SiP$_{2}$O$_{7}$ (space group P2$_{1}$/c) / r2SCAN+rVV10 / V/N: 9.3 Å^3/atom; vs experiment: SiP2O7 (P63): volume = 11.48 Å³/atom (diffraction)